Q: What does HSE06 give for the (11-20) surface of CdCN2 (space group R-3m) (8.8 Å film)?
A: The ⟨dNN⟩ is 1.485 Å, the geometric slab thickness excluding atomic radii is 7.107 Å and the smallest interatomic separation is 1.220 Å.

Task: estimate the GW (G₀W₀@r2SCAN) result for N substituting for O in La2OS2 (space group Ibam) (1 in 6).
Answer: computed energy gap between occupied and unoccupied states 0.925 eV

Q: What does HSE06 give for Sc2CuGa2 (space group P4/mbm, No. 127)?
A: The computed bandgap is 0.00 eV.

Q: What does PBEsol give for the SrAg2Al2 (100) surface (space group I4/mmm, No. 139) (8.7 Å thick)?
A: The surface energy γ is 1.01 J/m².

Q: What does HSE06 give for the Ti2In5 (100) surface (space group P4/mbm, No. 127) (9.9 Å thick)?
A: The computed bandgap is 0.00 eV.
Experiment gives bulk Ti2In5 (P4/mbm) a band gap of 0 eV (metallic, no gap).

Task: estimate the PBEsol result for ZrPd2Si2 (space group I4/mmm, No. 139).
Answer: computed bandgap 0.00 eV

Q: What does PBEsol give for Al4As3P (space group Pm-3m, No. 221) (remark: doubtful)?
A: The density of states within about 0.4 eV of the Fermi energy is 0.373 states/eV per atom.

Task: estimate the SCAN+rVV10 result for Bi substituting for Hf in Sr2HfPtO6 (space group C2/m) (1 in 4) (remark: doubtful: it includes the strain energy of another functional's geometry).
Answer: ΔE_sub 9.90 eV